Simulation summary

Task: estimate the r²SCAN+U result for sodium manganese fluoride (NaMnF4) [P21/c, monoclinic] (remark: the magnetic order is undecided).
Answer: maximum atomic magnetic moment μ_max 3.28 μB, spontaneous magnetization 0.61 T and min(E_non-FM) − EFM 0.0 meV per magnetic atom
When it is measured, the ordered moment is 3.52 μB (for Mn, at a low temperature, by neutron diffraction, on a powder).

Q: What does DFT-r2SCAN give for Pb4CuO5 [P21/m]?
A: The maximum atomic magnetic moment μ_max is 0.53 μB, the spontaneous magnetization is 0.00 T and the min(E_non-FM) − EFM is -110 meV per magnetic atom.

Task: estimate the r²SCAN+U result for Mn3OsO6 [P1].
Answer: maximum atomic magnetic moment μ_max 4.00 μB, spontaneous magnetization 0.32 T and min(E_non-FM) − EFM -8 meV per magnetic atom

Q: What does r²SCAN+U give for Sr2CrGeO6 [P4/mmm, tetragonal]?
A: The maximum atomic magnetic moment μ_max is 1.66 μB, the spontaneous magnetization is 0.00 T and the min(E_non-FM) − EFM is -31 meV per magnetic atom.

Task: estimate the r²SCAN+U result for Rb2VO3 [C2/m].
Answer: maximum atomic magnetic moment μ_max 0.57 μB, spontaneous magnetization 0.00 T and min(E_non-FM) − EFM -74 meV per magnetic atom

Q: What does DFT-r2SCAN give for Gd3SbO3 [C2/m] (remark: the magnetic order is undecided)?
A: The maximum atomic magnetic moment μ_max is 6.86 μB.

Q: What does DFT-r2SCAN give for CuFe(CO3)2 [R-3]?
A: The maximum atomic magnetic moment μ_max is 3.79 μB, the spontaneous magnetization is 0.62 T and the min(E_non-FM) − EFM is 11 meV per magnetic atom.

Q: What does DFT-r2SCAN give for the Co-Pd-Pt compound Co2PdPt2 [I4mm, tetragonal]?
A: The maximum atomic magnetic moment μ_max is 2.23 μB, the spontaneous magnetization is 0.89 T, the magnitude of the spin polarization at the Fermi level is 55 % and the min(E_non-FM) − EFM is 22 meV per magnetic atom.

Task: estimate the DFT-r2SCAN result for the Zr-Mn-Co-Ir compound Zr2Mn3Co3Ir2 [R3m, rhombohedral].
Answer: maximum atomic magnetic moment μ_max 3.75 μB, spontaneous magnetization 1.16 T, magnitude of the spin polarization at the Fermi level 36 % and min(E_non-FM) − EFM 28 meV per magnetic atom

Q: What does DFT-r2SCAN give for europium rhodium boride (Eu3Rh8B6) [Fmmm, orthorhombic]?
A: The maximum atomic magnetic moment μ_max is 6.71 μB, the spontaneous magnetization is 1.01 T, the magnitude of the spin polarization at the Fermi level is 55 % and the min(E_non-FM) − EFM is 7 meV per magnetic atom.

Task: estimate the r²SCAN+rVV10 result for BaRuVF9 [R3m].
Answer: maximum atomic magnetic moment μ_max 0.40 μB and spontaneous magnetization 0.00 T

Q: What does DFT-r2SCAN give for CaCr4Al8 [I4/mmm]?
A: The maximum atomic magnetic moment μ_max is 3.01 μB, the spontaneous magnetization is 0.00 T, the magnitude of the spin polarization at the Fermi level is 0.0 % and the min(E_non-FM) − EFM is -419 meV per magnetic atom.

Q: What does DFT-r2SCAN give for cesium magnesium plutonium oxide (Cs2MgPuO6) [I4/mmm, tetragonal]?
A: The maximum atomic magnetic moment μ_max is 0.88 μB, the spontaneous magnetization is 0.00 T and the magnitude of the spin polarization at the Fermi level is 0.0 %.

Task: estimate the DFT-r2SCAN result for Gd2Cu2In [P4/mbm].
Answer: maximum atomic magnetic moment μ_max 7.17 μB, spontaneous magnetization 1.65 T, magnitude of the spin polarization at the Fermi level 4 % and min(E_non-FM) − EFM 18 meV per magnetic atom
Measurements on it find an ordered moment of 7 μB (for Gd, 2 K, saturation magnetisation per Gd).

Task: estimate the r²SCAN+U result for NaFePO5 [P1, triclinic].
Answer: maximum atomic magnetic moment μ_max 3.85 μB, spontaneous magnetization 0.00 T and min(E_non-FM) − EFM -36 meV per magnetic atom

Task: estimate the r²SCAN+U result for strontium bismuth iron oxide (Sr3Bi2Fe2O9) [Aem2, orthorhombic].
Answer: maximum atomic magnetic moment μ_max 3.77 μB, spontaneous magnetization 0.00 T and min(E_non-FM) − EFM -300 meV per magnetic atom

Task: estimate the DFT-r2SCAN result for thallium copper oxide (Tl2CuO4) [Cmce, orthorhombic].
Answer: maximum atomic magnetic moment μ_max 0.53 μB, spontaneous magnetization 0.00 T, magnitude of the spin polarization at the Fermi level 0.0 % and min(E_non-FM) − EFM -105.5 meV per magnetic atom

Task: estimate the DFT-PBE result for CsLi2GdI6 [R-3].
Answer: maximum atomic magnetic moment μ_max 6.91 μB, spontaneous magnetization 0.17 T and min(E_non-FM) − EFM 0.0 meV per magnetic atom

Task: estimate the r²SCAN+U result for calcium manganese technetium oxide (CaMnTc2O6) [Pc, monoclinic].
Answer: maximum atomic magnetic moment μ_max 4.17 μB, spontaneous magnetization 0.00 T and min(E_non-FM) − EFM -185 meV per magnetic atom

Task: estimate the DFT-PBEsol result for Cu2Fe2TeSeS2 [C2, monoclinic].
Answer: maximum atomic magnetic moment μ_max 2.61 μB, spontaneous magnetization 0.00 T, magnitude of the spin polarization at the Fermi level 0.0 % and min(E_non-FM) − EFM -205 meV per magnetic atom

Task: estimate the DFT-r2SCAN result for plutonium nickel germanide (PuNi2Ge2) [I4/mmm, tetragonal].
Answer: maximum atomic magnetic moment μ_max 4.94 μB, spontaneous magnetization 0.00 T, magnitude of the spin polarization at the Fermi level 0.0 % and min(E_non-FM) − EFM -13 meV per magnetic atom

Task: estimate the r²SCAN+U result for rubidium nickel palladium fluoride (Rb2NiPdF6) [P4/mmm, tetragonal].
Answer: maximum atomic magnetic moment μ_max 1.72 μB, spontaneous magnetization 0.00 T and min(E_non-FM) − EFM -216 meV per magnetic atom

Q: What does DFT-r2SCAN give for lithium europium ytterbium hydride (Li2EuYbH6) [P4/mmm, tetragonal]?
A: The maximum atomic magnetic moment μ_max is 6.75 μB, the spontaneous magnetization is 0.84 T, the magnitude of the spin polarization at the Fermi level is 90 % and the min(E_non-FM) − EFM is 5 meV per magnetic atom.

Q: What does DFT-r2SCAN give for ZrCrB8 [Pmmm]?
A: The maximum atomic magnetic moment μ_max is 0.88 μB, the spontaneous magnetization is 0.00 T, the magnitude of the spin polarization at the Fermi level is 0.0 % and the min(E_non-FM) − EFM is -36 meV per magnetic atom.

Q: What does DFT-r2SCAN give for Cu7O4 [R-3m] (remark: the magnetic order is undecided)?
A: The maximum atomic magnetic moment μ_max is 0.11 μB, the spontaneous magnetization is 0.07 T, the magnitude of the spin polarization at the Fermi level is 55 % and the min(E_non-FM) − EFM is 0.9 meV per magnetic atom.

Task: estimate the DFT-r2SCAN result for chromium molybdenum selenide (Cr3MoSe6) [R-3, rhombohedral].
Answer: maximum atomic magnetic moment μ_max 2.99 μB

Task: estimate the r²SCAN+U result for LiNi4O4F [I4/mmm].
Answer: maximum atomic magnetic moment μ_max 1.66 μB, spontaneous magnetization 0.00 T and min(E_non-FM) − EFM -100 meV per magnetic atom

Task: estimate the DFT-r2SCAN result for cobalt zinc germanide (Co2ZnGe) [Fm-3m, cubic].
Answer: maximum atomic magnetic moment μ_max 0.76 μB, spontaneous magnetization 0.00 T, magnitude of the spin polarization at the Fermi level 0.0 % and min(E_non-FM) − EFM -33 meV per magnetic atom

Task: estimate the DFT-r2SCAN result for Y2Mn2Co15 [R-3m].
Answer: maximum atomic magnetic moment μ_max 3.48 μB, spontaneous magnetization 1.50 T, magnitude of the spin polarization at the Fermi level 46 % and min(E_non-FM) − EFM 113 meV per magnetic atom

Q: What does DFT-PBE give for the Pu-Sc compound PuSc4 [Amm2, orthorhombic]?
A: The maximum atomic magnetic moment μ_max is 5.36 μB, the spontaneous magnetization is 0.00 T, the magnitude of the spin polarization at the Fermi level is 0.0 % and the min(E_non-FM) − EFM is -109 meV per magnetic atom.

Task: estimate the DFT-r2SCAN result for scandium titanium iron silicide (ScTiFe3Si) [P63mc, hexagonal].
Answer: maximum atomic magnetic moment μ_max 2.18 μB, spontaneous magnetization 0.59 T and magnitude of the spin polarization at the Fermi level 29 %

Task: estimate the r²SCAN+U result for cesium nickel fluoride (CsNiF4) [P4/mmm, tetragonal].
Answer: maximum atomic magnetic moment μ_max 1.07 μB and magnitude of the spin polarization at the Fermi level 0.0 %